Computed values

- BiRuLa2O6 (R3), under 5 GPa: SCAN magnetization M 0.1 Bohr magnetons per atom
- T-phase bismuth iron oxide, ε_biax = -0.8% in the (001) plane: mBJ magnetization M 0.0 Bohr magnetons per atom [expt.: BiFeO3 (perovskite): saturation moment per atom = 0.01 μB (in a saturating field, 5 K, weak ferromagnetism of canted antiferromagnet, epitaxial film, SQUID magnetometry)]
- A-type gadolinium(III) oxide: PBE0 magnetization M 2.8 Bohr magnetons per atom
- Li2TiMn3O8 (Cmc21): PBE+U magnetization M 0.0 Bohr magnetons per atom
- Cs2NiO2 (I4/mmm), ε_biax = -1.6% in the (001) plane: GGA-PBEsol magnetization M 0.4 Bohr magnetons per atom
- MnFePdPt (Pmm2): r²SCAN (remark: not the ground state) magnetization M 2.0 Bohr magnetons per atom
- L10 NiFe, uniaxial strain ε = +1.5% along [001]: r²SCAN magnetization M 1.8 Bohr magnetons per atom [expt.: unstrained Fe0.5Ni0.5 (alloy, Fm-3m): saturation moment per atom = 1.69 μB (experimental value quoted from Swartzendruber et al.)]
- SrFe2HfO6 (R3): mBJ magnetization M 0.0 Bohr magnetons per atom